First-principles data

In experiments on unstrained O4ScV (I41/amd), the volume is 11.72 Å³/atom (diffraction). According to DFT-PBEsol, O₄ScV (P2/c) (-2.4% uniaxial strain parallel to [010]) has a volume of 9.9 Å³/atom. At the DFT (r2SCAN) level, AlCu₂GaSSe₃ (P1) shows a volume of 20.9 Å³/atom. At the PET-OMAD-S (machine-learned potential) level, As₃SbSc₄ (Pm3̄m) shows a volume of 21.1 Å³/atom. According to hybrid DFT (HSE06), AgCl₆Rb₂Sc (Fm3̄m) has a volume of 28.5 Å³/atom. At the DFT (r2SCAN) level, AuPd₂V (P4/mmm) (-0.75% uniaxial strain parallel to [100]) shows a volume of 15.0 Å³/atom. At the DFT (r2SCAN) level, ZrTiSi (P-62m) shows a volume of 17.6 Å³/atom. At the DFT (LDA) level, As₃Ga₂In₂P (R3m) shows a volume of 24.2 Å³/atom. According to rigid-ion Morse (force field), Ca₂O₆TiZr (C2/m) has a volume of 12.2 Å³/atom. At the GFN1-xTB (tight binding) level, CSi₇ (I4̄2m) (at 7.5 GPa) shows a volume of 17.6 Å³/atom. At the PET-MAD-S 1.6+D3(BJ) (machine-learned potential) level, Al₂In₂S₃Te₃ (Cm) shows a volume of 27.6 Å³/atom. Experimentally, Ru (P63/mmc) has a volume of 13.55 Å³/atom (diffraction). At the DFT (LDA) level, Ru (R3̄m) shows a volume of 13.2 Å³/atom. According to DFT-PBEsol, AgCd2AlTe4 (I-42m) (at 3 GPa) has a volume of 30.2 Å³/atom. According to DFT (r2SCAN), Fe₂Hf₃Ni (P4/mmm) (+3% uniaxial strain parallel to [100]) has a volume of 15.6 Å³/atom. According to DFT (LDA), Ge₂Mo₃V₃ (R32) has a volume of 13.6 Å³/atom. According to GAM, Au₄CaInZn (I4̄m2) has a volume of 21.3 Å³/atom. According to BLYP, CdHg₃STe₄Zn (Cm) has a volume of 35.7 Å³/atom. According to hybrid DFT (HSE06), Ir₃Ru₃W₂ (Amm2) has a volume of 14.0 Å³/atom. In experiments on GaCl3 (C2/m) at ambient pressure, the volume is 29.31 Å³/atom (diffraction). According to DFT (LDA), GaCl3 (P-1) (at 3 GPa) (remark: doubtful) has a volume of 20.8 Å³/atom. At the BLYP+U level, BeSe₃Zn₂ (Imm2) shows a volume of 22.5 Å³/atom. According to DFT (r2SCAN), Sc2Ga3N5 (Imm2) has a volume of 12.5 Å³/atom. In the lab, La2O3 (Ia-3) shows a volume of 18.62 Å³/atom (diffraction). According to AM05, A-type La₂O₃ has a volume of 16.1 Å³/atom. At the GAM level, CsCuNa₂O₂ (I4/mmm) shows a volume of 19.4 Å³/atom. At the PET-OMAD-S (machine-learned potential) level, InIr₃ (I4/mmm) shows a volume of 15.1 Å³/atom. At the DFT-PBEsol level, CdZn3Se3Te (P3m1) (-0.75% uniaxial strain along [11-20]) shows a volume of 25.0 Å³/atom. According to DFT-PBEsol, FrBiBr6 (R-3) (+2.25% biaxial strain in the (11-20) plane) has a volume of 36.2 Å³/atom. According to DFT-PBEsol, I₆KLaNa₂ (R3) has a volume of 42.1 Å³/atom. When unstrained Au3In (Pmmn) is measured, the volume is 17.98 Å³/atom (diffraction). At the r2SCAN+SOC level, Au₃In (Pmmn) (biaxial ε_∥ = +1.5%, (001) plane) shows a volume of 18.4 Å³/atom. In experiments on Ge2Ta (P6422), the volume is 15.79 Å³/atom (diffraction). At the DFT-PBEsol level, C40 Ge₂Ta shows a volume of 15.8 Å³/atom. According to PET-OMat-S (machine-learned potential), As₂B₅PSb₂ (Imm2) has a volume of 15.1 Å³/atom. According to HISS, HgBe3S2Se2 (Cmm2) has a volume of 18.2 Å³/atom. According to DFT-PBEsol, AlCdLuSe₃Te (P1) has a volume of 29.2 Å³/atom. At the DFT-PBEsol level, BaB2SnO6 (R-3) shows a volume of 12.8 Å³/atom.